Calculated properties

Calculations on cerussite (PbCO<sub>3</sub>) (Pnma) with MACE-MPA-0 (machine-learned potential) yield an enthalpy of formation of -1.6 eV per atom. As measured, it has a formation enthalpy of -699.2 kJ/mol (cerussite, 298.15 K).
With GGA-PBE, we obtain for Zr<sub>2</sub>TiN<sub>3</sub> (P-3m1) (remark: doubtful: it includes the strain energy of another functional's geometry) an enthalpy of formation of -1.8 eV per atom.
Calculations on the Li<sub>4</sub>Cl<sub>3</sub>Br(010) surface (C2/m) (7.3 Å film) with GGA-PBE yield an IP of 6.7 eV.
Calculations on B1 CaS with GGA-PBEsol yield a length of lattice vector a of 5.633 Å. As measured, CaS (Fm-3m) has a = 5.695 Å (powder, 298 K).
Calculations on the (11-20) surface of HfZr (P-6m2) (9.5 Å film) with GGA-PBE yield a vacuum work function of 2.6 eV.
Calculations on the alpha-Sn(110) surface (Fd-3m) (4.7 Å film, hydrogen-capped) with PBEsol+D3(BJ) yield an IP of 4.8 eV.
With rVV10, we obtain for the fluorite-type CoSi<sub>2</sub>(111) surface (12.4 Å film) (remark: doubtful: it includes the strain energy of another functional's geometry) an E<sub>surf</sub> of 1.6 J m-2.
Calculations on a nanosheet of GeC (P-6m2) (3 layers) with rev-vdW-DF2 (remark: without LO-TO splitting) yield a highest-frequency Γ mode without LO–TO splitting of 841 cm-1.
With GGA-PBE, we obtain for the In<sub>5</sub>P<sub>3</sub>As<sub>2</sub>(100) surface (Imm2) (6.4 Å film) an electron affinity of 4.5 eV.
Calculations on the (110) surface of HfSiO4 (F-43m) (11.7 Å film) with HSE06@PBE yield an IP of 6.8 eV.
Calculations on the (010) surface of Sb4Se3Te3 (C2/m) (4.1 Å film) with GGA-PBEsol yield an IP of 5.1 eV.
Calculations on the rutile-type SiO<sub>2</sub>(100) surface (10.5 Å film) with HSEsol yield a calculated energy band gap of 6.5 eV. As measured, bulk SiO2 (P42/mnm) has an optical gap of 8.75 eV (single crystal, 290 K, optical absorption threshold).
Calculations on the InAlO<sub>3</sub>(100) surface (C2/m) (12.8 Å film) with GGA-PBE yield an IP of 6.6 eV.
Calculations on a nanosheet of Ga<sub>3</sub>TeS<sub>2</sub> with rSCAN yield an electron affinity of 3.9 eV.
With LDA, we obtain for the Al<sub>3</sub>P<sub>2</sub>As(11-20) surface (P3m1) (9.8 Å film) (remark: doubtful: it includes the strain energy of another functional's geometry) an E<sub>surf</sub> of 1.0 J m-2.
With GGA-PBEsol, we obtain for carbon replacing nitrogen (CN) (site 2 of 4) in Ge<sub>2</sub>TiSiN<sub>4</sub>O<sub>2</sub> (P1) (8.33% C) a length of lattice vector a of 5.196 Å, a lattice parameter b of 5.531 Å, a c-axis lattice parameter of 5.534 Å, an average bond length at the dopant site (3 nearest neighbors) of 1.909 Å and a relative variation of the volume per atom of 1.052 %.
With MACE-MPA-0 (machine-learned potential), we obtain for the (010) surface of FeAsS (P21/c) (5.6 Å film) an E<sub>surf</sub> of 1.0 J m-2.
Calculations on the Mo(110) surface (Im-3m) (6.6 Å film) with LDA yield a vacuum work function of 5.0 eV. In experiments on it, the work function is 4.95 eV ((110) face).
Calculations on MoTiSe<sub>2</sub>Te<sub>2</sub> (P3m1) with r2SCAN+D3(BJ) yield a length of lattice vector a of 3.508 Å and a c-axis lattice parameter of 13.38 Å.
With GGA-PBE, we obtain for the B2 NiAl(110) surface (12.1 Å film) an average DOS within approximately ±0.2 eV of the Fermi level of 0.475 states/eV per atom.
With r²SCAN, we obtain for germanium replacing gallium (GeGa) (site 1 of 4) in Ga<sub>4</sub>Te<sub>2</sub>SeS (P3m1) (1 in 16) (remark: doubtful: it includes the strain energy of another functional's geometry) a substitutional energy of 1.5 eV.
With PET-OMat-S (machine-learned potential), we obtain for CoPd (Pmmn) an enthalpy of formation of 0.0 eV per atom.
With revPBE, we obtain for CdZnO<sub>2</sub> (Pmc2<sub>1</sub>) a calculated minimum vertical band gap of 0.188 eV.
Calculations on CsSbO<sub>2</sub> (C2/c) with LDA (remark: doubtful: it includes the strain energy of another functional's geometry) yield an enthalpy of formation of -1.7 eV per atom.
With LDA, we obtain for germanium replacing antimony (GeSb) (next to 3 Al and 1 In) in InAlPSb (Pm) (25% Ge) a length of lattice vector a of 7.352 Å, a lattice parameter b of 4.107 Å, a c-axis lattice parameter of 7.317 Å, an average bond length at the dopant site (4 nearest neighbors) of 2.512 Å and a relative variation of the volume per atom of -3.079 %.
With GGA-PBE, we obtain for O substituting for F (1-fold site) in TlAlF4 (I4/mcm) (1 in 16) a highest spin magnetic moment among all atomic sites of 0.396 Bohr magnetons.
Calculations on the rock salt ScN(110) surface (9.5 Å film) with AM05 yield an IP of 2.9 eV.
With LDA, we obtain for the NaFeO<sub>2</sub>(11-20) surface (R-3m) (5.7 Å film) an average DOS within approximately ±0.2 eV of the Fermi level of 0.516 states/eV per atom and a highest spin magnetic moment among all atomic sites of 2.600 Bohr magnetons.
With GFN1-xTB (tight binding), we obtain for Al<sub>4</sub>P<sub>2</sub>NAs (Pm) a mean atomic volume of 19 Å³/atom.
With GGA-PBEsol, we obtain for a neutral C interstitial in Hf2S (P63/mmc) (24-atom cell, Hf-rich) a ΔE<sub>f</sub> of -1.9 eV.
With GGA-PBEsol, we obtain for the ScInN<sub>2</sub>(11-20) surface (P3m1) (7.1 Å film) an IP of 4.7 eV.
With LDA, we obtain for WMoN<sub>2</sub> (P6<sub>3</sub>/mmc) an average DOS within approximately ±0.4 eV of the Fermi level of 0.401 states/eV per atom.